DFT-r2SCAN gives Pt5Cu7 [Cm] (+1.5% biaxial strain in the (001) plane) an a of 11.46 Å, a cell parameter along the b axis of 3.816 Å, a c of 8.257 Å, a density of 14.76 g/cm^3, a mean NN distance of 2.565 Å and a shortest center-to-vertex distance in the Pt coordination polyhedron of 2.549 Å.

DFT-r2SCAN gives trigonal Rb<sub>6</sub>OSe<sub>2</sub> [P-3m1, No. 164] a calculated band gap of 1.94 eV.

DFT-PBEsol gives Zn$_{2}$MnSrBaAs$_{2}$O$_{2}$ [#107] a volume per atom of 17.8 Å^3/atom.

DFT-r2SCAN gives Na5NpO6 [C2/m] (+1.5% biaxial strain in the (100) plane) a volume per atom of 13.1 Å^3/atom. In experiments on unstrained Na5NpO6 (C2/m), the volume is 13.07 Å³/atom (298 K, diffraction).

rVV10 predicts that monoclinic C<sub>6</sub>BrI<sub>2</sub>N<sub>3</sub>O<sub>6</sub> [C2, No. 5] (remark: without LO-TO splitting) has a highest optical phonon frequency at Γ of 1495 cm⁻¹.

MACE-MPA-0 (machine-learned potential) predicts that cubic TaCoAgAl [F-43m, No. 216] has a lowest Γ-point phonon frequency excluding acoustic modes (imaginary reported as negative) of 79.16 cm⁻¹.

DFT-PBEsol predicts that tetragonal PO<sub>2</sub> [I4<sub>1</sub>/amd, No. 141] has a density of electronic states g(E) within roughly 0.2 eV on either side of the Fermi level of 0.317 states/eV per atom.

DFT-r2SCAN gives tetragonal Lu<sub>4</sub>ZrAg<sub>5</sub> [P4/mmm, No. 123] (sheared by +5.4% between the [001] and [110] axes) a mean NN distance of 2.959 Å, a shortest center-to-vertex distance in the Zr coordination polyhedron of 2.914 Å and a longest center-to-vertex distance in the Zr coordination polyhedron of 3.095 Å.

vdW-DF predicts that monoclinic MgGaF<sub>5</sub> [C2/c, No. 15] ((100)-plane biaxial strain: -1.2%) has a calculated direct gap E<sub>g</sub>,dir of 5.504 eV.

DFT (LDA) gives tetragonal Ti<sub>3</sub>TaRu<sub>3</sub>Co [P4mm, No. 99] (remark: doubtful) a lowest Γ-point phonon frequency excluding acoustic modes (imaginary reported as negative) of 68.18 cm⁻¹.

r2SCAN+D3(BJ) gives orthorhombic InGaS<sub>2</sub>Se [Cmc2<sub>1</sub>, No. 36] an a of 3.846 Å, a cell parameter along the b axis of 19.50 Å, a c of 6.214 Å, a density of 4.669 g/cm^3 and a mean NN distance of 2.353 Å.

DFT-r2SCAN predicts that monoclinic La<sub>4</sub>PTe<sub>2</sub>O [P2/m, No. 10] has a Debye temperature from elastic constants of 270.8 K.

DFT-r2SCAN predicts that CdMg2ZnS4 [P3m1] (P3m1 order with 10% unlike pairs) has a heat of formation of -1.25 eV atom⁻¹.

DFT-r2SCAN gives monoclinic Mg<sub>4</sub>ZnSeTe<sub>4</sub> [Cm, No. 8] a calculated direct gap E<sub>g</sub>,dir of 2.606 eV.

DFT-r2SCAN gives rhombohedral Y<sub>2</sub>IrCu<sub>3</sub> [R-3m, No. 166] (at the lattice parameters of Y<sub>2</sub>IrNi<sub>3</sub>) a mean NN distance of 2.680 Å and a mean bond length between the Cu site and its 6 nearest neighbours of 2.546 Å.

r2SCAN+rVV10 gives hexagonal ScAl<sub>3</sub>C<sub>3</sub> [P6<sub>3</sub>/mmc, No. 194] a heat of formation of -0.54 eV atom⁻¹.

rev-vdW-DF2 predicts that SiSe2 [Ibam] (at 4 GPa) has a calculated band gap of 0.99 eV. Experiment gives SiSe2 (phase not stated) at ambient pressure a band gap of 2.4 eV.

DFT-r2SCAN predicts that Au3In2 [P-3m1] (+1.6% biaxial strain in the (10-10) plane) has a c of 5.830 Å, a density of 12.79 g/cm^3, a mean NN distance of 2.783 Å, a shortest center-to-vertex distance in the Au coordination polyhedron of 2.758 Å, a longest center-to-vertex distance in the Au coordination polyhedron of 3.025 Å and an ε<sub>⊥</sub> (normal to the (10-10) plane) of -2.678 %. In the lab, unstrained Au3In2 (P-3m1) shows a = 4.537, c = 5.659 Å (X-ray diffraction).

PET-MAD-S 1.6 (machine-learned potential) predicts that monoclinic IrSbSe [P2<sub>1</sub>/c, No. 14] has a heat of formation of -0.53 eV atom⁻¹.

PBEsol+SOC gives trigonal PbFe<sub>2</sub>Cl<sub>6</sub> [P-31m, No. 162] (at the lattice parameters of PbMn<sub>2</sub>Cl<sub>6</sub>) a net magnetic moment μ of 0.89 μ_B/atom.

r2SCAN+rVV10 predicts that trigonal GeSiC [P-3m1, No. 164] ((0001)-plane biaxial strain: -3.6%) has an a of 2.936 Å, a c of 11.09 Å, a density of 4.521 g/cm^3, a mean NN distance of 1.877 Å, a shortest center-to-vertex distance in the C coordination polyhedron of 1.816 Å and a longest center-to-vertex distance in the C coordination polyhedron of 1.999 Å.

DFT-PBEsol predicts that rhombohedral silver vanadium trioxide [R-3, No. 148] has a strong optical absorption onset E<sub>onset</sub> at 10 μm⁻¹ of 1.665 eV, a 589 nm reflectivity of 40.19 %, a refractive index at a wavelength of 589 nm of 3.727, an extinction coefficient at 589 nm of 1.607, a refractive index at a wavelength of 193 nm of 2.043 and an extinction coefficient at 193 nm of 1.367.

DFT-r2SCAN predicts that orthorhombic BaRu<sub>2</sub>Ge<sub>2</sub> [Fddd, No. 70] ((010)-plane biaxial strain: -1.5%) has a density of electronic states g(E) within roughly 0.2 eV on either side of the Fermi level of 0.270 states/eV per atom, an energy relative to the unstrained structure of 5.864 meV atom⁻¹ and a direction-averaged in-plane stress σ<sub>ip</sub> (positive for tension) of -2.852 GPa.

CHGNet 0.3.0 (machine-learned potential) predicts that orthorhombic Pd<sub>3</sub>Ag [Cmmm, No. 65] has a volume per atom of 16.0 Å^3/atom.

HSE06@PBE predicts that an isolated sheet of Sb<sub>4</sub>S<sub>3</sub>Se<sub>3</sub> (+4% in-plane biaxial strain) has a calculated direct gap E<sub>g</sub>,dir of 1.685 eV.

DFT-r2SCAN gives orthorhombic HfNb<sub>2</sub>Mo [Immm, No. 71] a density of 10.51 g/cm^3, a mean NN distance of 2.767 Å, an a of 3.287 Å, a cell parameter along the b axis of 4.713 Å, a c of 9.385 Å and a mean bond length between the Hf site and its 14 nearest neighbours of 3.066 Å.

DFT-PBEsol predicts that Hg3TeSe2 [Cmc21] (-3% uniaxial strain along [001]) has a calculated band gap of 0.00 eV.

DFT-r2SCAN gives tetragonal YbH<sub>4</sub>As<sub>2</sub> [I4<sub>1</sub>/amd, No. 141] (remark: 4f levels left out) a calculated band gap of 2.09 eV.

r2SCAN+D3(BJ) gives triclinic C<sub>2</sub>H<sub>5</sub>N<sub>11</sub>O<sub>2</sub> [P-1, No. 2] (under 1.5 GPa) (remark: doubtful) a m<sub>e</sub>* of 8.19 mₑ.

DFT-r2SCAN gives tetragonal SrCaMgAl<sub>7</sub> [P-4m2, No. 115] (under 2 GPa) a calculated band gap of 0.00 eV.

PET-OMat-S (machine-learned potential) predicts that In3Ga2P2As3 [Imm2] (remark: without LO-TO splitting) has a highest optical phonon frequency at Γ of 318 cm⁻¹.

DFT-PBEsol predicts that GaSbSe3 [Cc] has a volume per atom of 26.7 Å^3/atom.